Calculations on Sr3CaAu2Sb2 (P-4m2) with DFT-PBEsol yield a bulk modulus K of 45 GPa. With DFT-PBEsol, we obtain for Pd7Au (Fm-3m) an electronic density of states near the Fermi level (within about 0.2 eV) of 1.722 states/eV per atom. When unstrained GaN (P63mc) is measured, the highest zone-centre phonon is 692 cm⁻¹ (300 K, inelastic x-ray scattering). With PET-MAD-S 1.6 (machine-learned potential), we obtain for wurtzite GaN (P63mc) (+3% biaxial strain in the (10-10) plane, other dimensions held) (remark: without LO-TO splitting) a maximum zone-center phonon frequency (no LO-TO splitting) of 620 cm⁻¹. Calculations on TaIr (I41/amd) with HISS yield an electronic density of states near the Fermi level (within about 0.2 eV) of 0.338 states/eV per atom, a mean Fermi speed of 6.205 10⁵ m/s, a shear modulus (VRH average) of 110.7 GPa, a Hill Young's modulus EH of 297.8 GPa, an elastic tensor component C11 of 436.3 GPa and an elastic tensor component C12 of 331.8 GPa. With DFT-r2SCAN, we obtain for Mg3Hf3Ir3In2Ga (Imm2) a cell volume per atom of 17.2 Å³ per atom. With DFT-HSE06, we obtain for TaAu5 (C2/m) (at 3 GPa) a theoretical bandgap energy of 0.00 eV. Calculations on SiSn (Pnnm) with DFT-PBEsol yield a shear modulus (VRH average) of 37.94 GPa, a Hill Young's modulus EH of 94.54 GPa, a VRH Poisson's ratio of 0.246, an estimated Vickers hardness (empirical correlation) of 5.728 GPa, a longitudinal acoustic velocity (polycrystalline average) of 4.968 km/s and a shear sound speed (polycrystalline) of 2.883 km/s. Calculations on Ti4BN3 (Pm-3m) (on the lattice of Hf4BN3) with mBEEF yield an electronic density of states near the Fermi level (within about 0.2 eV) of 0.431 states/eV per atom. Calculations on MgHgSi2P4 (I-4) with PET-OMAD-S (machine-learned potential) yield a lowest Γ-point phonon frequency excluding acoustic modes (imaginary reported as negative) of 64.84 cm⁻¹, an average κL at 300 K of 6.102 W/mK, a 300 K lattice thermal conductivity (LTC) transverse to the c axis of 6.403 W/mK, a κL along the c axis at 300 K of 5.500 W/mK and a mean phonon thermal conductivity κph at 300 K, excluding phonon-isotope scattering of 6.172 W/mK. Calculations on TaNiCu4 (F-43m) with PBEsol+SOC yield a theoretical bandgap energy of 0.00 eV. With DSH, we obtain for Ba2SrHf3O9 (P-3m1) a theoretical Eg (direct) of 6.627 eV. Calculations on Cu2MnSiSe4 (I-42m) with SCAN (remark: doubtful: it includes the strain energy of another functional's geometry) yield an E_f of -0.47 eV per atom.